DFT results

[anisotropic Eliashberg theory in PBEsol] MgCu3H in Pm-3m: superconducting temperature by anisotropic Eliashberg theory = 25.6 K
[DFT (PBEsol)] TaCrB2 in Amm2: formation energy = -0.6 eV per atom
[r2SCAN+rVV10] SrZn2Sb2 (strontium zinc antimonide) in No. 62: volume = 26 Å³ per atom [lab value: SrZn2Sb2 (P-3m1): volume = 27.06 Å³/atom (diffraction)]
[hybrid DFT (HSE06)] Sr6La2Al4O15 in C2: calculated band gap = 5.3 eV